DFT results

compound  symmetry  functional  atomic volume [Å^3/atom]  expt.
CuRbSe3Zr  Cmcm, #63  r²SCAN  25.6  -
RbS2Tl  I4/mcm, #140  r2SCAN+rVV10  27.5  -
CuGdMg  P-62m, #189  r²SCAN  21.7  -
TiOsB  Cmcm  PBE  11.7  -
Na2O11Os2Rb3  P1, #1  r²SCAN  17.3  -
FeK3O9Te2  P-1, #2  r²SCAN  15.0  -
ClH3O2P  P1, #1  r2SCAN+D4  12.9  -
BaIr5P2V  P4/mmm, #123  r²SCAN  17.0  -
BeO2Zn  Pmc21, #26  PBE  9.4  -
Cl5K2Mn  P4/mmm, #123  r2SCAN+U+rVV10  28.1  -
LuNpSe4  P21/m, #11  r2SCAN+rVV10  23.9  -
F2HNSr2  P3m1, #156  r2SCAN+rVV10  14.8  -
GeKO5Os  C2/c, #15  r²SCAN  13.2  -
BaO4Sr  P4/mmm, #123  HSE06  15.4  -
Ba3Ni2O9Ta  Cm, #8  r2SCAN+U  13.7  -
AlAs5Ga4  R3m, #160  r²SCAN  22.8  -
LiTa3H8  Pm-3m  r²SCAN  7.4  -
Ru5Sm  P6/mmm, #191  PBE  17.1  -
GaCrWO6  Cmmm  r2SCAN+U  10.4  -
Ba3F10Sr2  R-3m, #166  PBEsol  17.9  -
Br3CsSn  P-1, #2  r²SCAN  39.6  -
LaLu3Se5Te  P1, #1  optB86b-vdW  28.9  -
CrO2·H2O  P1  r²SCAN  9.5  -
Ca2Hg3Tl3  Im-3m, #229  r²SCAN  26.3  -
H2O6P2Zr  P-3m1, #164  r2SCAN+D4  12.6  volume 12.89 Å³/atom (diffraction)
AgAl5Se8  Cm, #8  HSEsol  26.0  -
Be2MnI6  C2/m  r2SCAN+U+rVV10  32.0  -
LiBaBr3  P-62c  r²SCAN  28.5  -
CoF6FeLi  P312, #149  r2SCAN+U  11.2  -
CrSe2Tl  R3m, #160  HSE06  23.7  -
CoMnSb  R-3m, #166  r²SCAN  16.4  -
KTl2MnCl5  P4/mmm  r2SCAN+rVV10  28.8  -